Simulation summary

With PBEsol, we obtain for rock-salt titanium nitride a volume of 9.3 Å³ per atom. When it is measured, the volume is 9.49 Å³/atom (diffraction).
Calculations on CaLa$_{2}$Zn in P4/mmm, No. 123 (-1.6% biaxial strain parallel to (100)) with r2SCAN yield a volume of 33.4 Å³ per atom.
With HSE06, we obtain for Li$_{2}$GeSe$_{3}$ in Imm2, No. 44 a volume of 23.6 Å³ per atom.
Calculations on Al3P2As in I-4m2 (+1% biaxial strain in the (001) plane) with PBEsol yield a volume of 21.4 Å³ per atom.
Calculations on B2 CoGa (9 GPa) with PBEsol yield a volume of 11.0 Å³ per atom. In experiments on CoGa (Pm-3m) at ambient pressure, the volume is 11.92 Å³/atom (diffraction).
With r2SCAN, we obtain for SrSnN2 in I-42d a volume of 17.0 Å³ per atom.
With r2SCAN, we obtain for Ba$_{2}$Au$_{2}$Sn in Immm, No. 71 (-3% biaxial strain parallel to (100)) a volume of 29.6 Å³ per atom.
With PBEsol, we obtain for BaMg$_{2}$O$_{3}$ in Immm, No. 71 a volume of 13.1 Å³ per atom.
With HSE06, we obtain for NaHgSbTe$_{4}$ in I$\bar{4}$, No. 82 a volume of 41.2 Å³ per atom.
Calculations on monoclinic silver carbonate (+1.5% biaxial strain parallel to (010)) with PET-OMat-S+D3(BJ) (machine-learned potential) yield a volume of 12.8 Å³ per atom. In the lab, unstrained Ag2CO3 (P21/m) shows a volume of 12.57 Å³/atom (diffraction).
Calculations on FeB-type titanium monosilicide in Pnma, No. 62 (+1% biaxial strain parallel to (001)) with r2SCAN+D3(BJ) yield a volume of 14.7 Å³ per atom.
Calculations on CsNaSe in P-6m2 with AM05 yield a volume of 36.5 Å³ per atom. Experimentally, CsNaSe (P4/nmm) has a volume of 33.56 Å³/atom (diffraction).
With PET-MAD-S 1.6 (machine-learned potential), we obtain for In$_{4}$PBiSb$_{2}$ in R3m, No. 160 a volume of 33.3 Å³ per atom.
With PBEsol, we obtain for Cs4SiGeS6 in Cm (at 4 GPa) a volume of 27.7 Å³ per atom.
With r2SCAN, we obtain for RbNa$_{2}$Sc$_{3}$Te$_{6}$ in Cm, No. 8 a volume of 31.4 Å³ per atom.
With PET-OMAD-S (machine-learned potential), we obtain for TaNb$_{5}$C$_{3}$ in Cm, No. 8 a volume of 13.8 Å³ per atom.
Calculations on molybdenum in Im$\bar{3}$m, No. 229 (uniaxially strained by -1.5% along [001]) with EAM (force field) yield a volume of 15.5 Å³ per atom. As measured, unstrained Mo (Im-3m) has a volume of 15.59 Å³/atom (diffraction).
With MS0, we obtain for In4PAs2Sb in R3m a volume of 29.4 Å³ per atom.
Calculations on tin dioxide in Ibam, No. 72 with MACE-MPA-0 (machine-learned potential) yield a volume of 17.7 Å³ per atom. Measurements on SnO2 (P42/mnm) find a volume of 11.92 Å³/atom (diffraction).
With r2SCAN+SOC, we obtain for ZrVB$_{4}$ in Immm, No. 71 a volume of 9.1 Å³ per atom.
Calculations on Ca$_{2}$ScIO$_{6}$ in R3, No. 146 with SevenNet-0 (machine-learned potential) yield a volume of 14.2 Å³ per atom.
Calculations on thortveitite-type manganese pyroarsenate with HSE06 (remark: not the ground state) yield a volume of 12.7 Å³ per atom. Experimentally, it has a volume of 12.57 Å³/atom (295 K, diffraction).
With PBEsol, we obtain for barium orthogermanate in I4/mmm, No. 139 a volume of 14.7 Å³ per atom.
Calculations on BeOsPb in I4mm, No. 107 with PET-OMat-S (machine-learned potential) yield a volume of 16.3 Å³ per atom.
With r2SCAN+D3(BJ)-ATM, we obtain for Mg$_{2}$HgO$_{3}$ in R$\bar{3}$m, No. 166 a volume of 11.7 Å³ per atom.
Calculations on cubic inverse perovskite Sr$_{3}$GeO with r2SCAN+rVV10 yield a volume of 25.3 Å³ per atom. In the lab, Sr3GeO (Pnma) shows a volume of 25.73 Å³/atom (diffraction).
Calculations on MgZn$_{4}$Se$_{4}$Te in Imm2, No. 44 with PET-MAD-S 1.6 (machine-learned potential) yield a volume of 24.6 Å³ per atom.
With PBEsol, we obtain for Ba$_{3}$Sr$_{3}$As$_{2}$PBr$_{3}$ in Cm, No. 8 a volume of 34.1 Å³ per atom.
With PET-OMat-S (machine-learned potential), we obtain for PdZnIn$_{4}$ in P4/mmm, No. 123 a volume of 23.6 Å³ per atom.
With rigid-ion Morse (force field), we obtain for barium zincate in Cmcm, No. 63 (-1% biaxial strain parallel to (001)) a volume of 15.3 Å³ per atom. When unstrained BaZnO2 (P3121) is measured, the volume is 17.00 Å³/atom (diffraction).
With MACE-MPA-0 (machine-learned potential), we obtain for Sc$_{3}$GeSe$_{2}$ in Immm, No. 71 a volume of 20.7 Å³ per atom.
With PBEsol, we obtain for Y$_{3}$PdZn$_{2}$ in P4/mmm, No. 123 a volume of 21.4 Å³ per atom.